PBEsol gives silver diphosphide (P2_1/c) (+1% biaxial strain parallel to (001)) a volume per atom of 18.4 Å^3/atom. Measurements on unstrained AgP2 (P21/c) find a volume of 18.76 Å³/atom (diffraction).
PET-OMat-S (machine-learned potential) predicts that ZrAgSi2 (P4/nmm) has a volume per atom of 17.1 Å^3/atom.
PBE predicts that MoAl (R-3m) has a volume per atom of 15.7 Å^3/atom.
PBEsol predicts that Ag2BaMgP2O8 (P-3m1) has a volume per atom of 12.4 Å^3/atom.